## hexagonal molybdenum ditelluride
rVV10 results
remark: without LO-TO splitting
highest zone-center phonon: 271 cm⁻¹
experimental value: highest zone-centre phonon 290 cm⁻¹ (micro-Raman)

## CsPbBr2I [P4/mmm], +1.6% uniaxial strain along [110]
DFT-PBEsol results
energy relative to the unstrained cell: 0.569 meV/atom
uniaxial stress, positive in tension: 0.273 GPa

## HfZrN2 [P-6m2]
DFT-PBE results
remark: doubtful
mean Fermi velocity: 4.638 10⁵ m/s

## body-centered cubic molybdenum
optB86b-vdW results
bulk modulus: 274 GPa
experimental value: bulk modulus 273 GPa (bcc)

## CoAl4O7 [C2/c]
DFT-r2SCAN results
largest spin moment on one atom: 2.710 μB

## YGe2TaO6 [Fm-3m], lattice parameters set to ScGe2TaO6 values
DFT-PBE results
remark: doubtful
hole mass (harmonic mean over directions): 0.482 m_e

## Co7Ge4 [P-6m2], (0001) in-plane biaxial strain of +1%
DFT (LDA) results
magnetic moment: 0.2 μB per atom

## lutetium tantalate [P2/c]
DFT-PBE results
shortest distance from Ta to another atom: 1.902 Å

## Ba2CaNi3O6 [Fmmm]
PBE+U results
volume: 15 Å³ per atom

## Ag3In2Sn [P4/mmm], +1.5% uniaxial strain along [100]
DFT (LDA) results
volume: 20 Å³ per atom

## HfCrTiN3 [Imm2]
DFT-PBEsol results
calculated band gap: 0.0 eV

## Sc3TiN4 [Pm-3m]
WC results
formation energy: -2.3 eV per atom

## Sr3MgCoO6 [R-3c], moments aligned ferromagnetically
PBE+U results
largest spin moment on one atom: 3.243 μB

## Mn3PtPdNi [Pmm2]
PET-OMat-S (machine-learned potential) results
remark: not the ground state; without LO-TO splitting
highest zone-center phonon: 250 cm⁻¹

## ordered Zr0.5Ti0.5NiSi2 [Pm]
PET-OMat-S (machine-learned potential) results
bulk modulus: 149 GPa

## ordered SnSe0.5Te0.5, atomically thin sheet
rev-vdW-DF2 results
ionization energy: 4.2 eV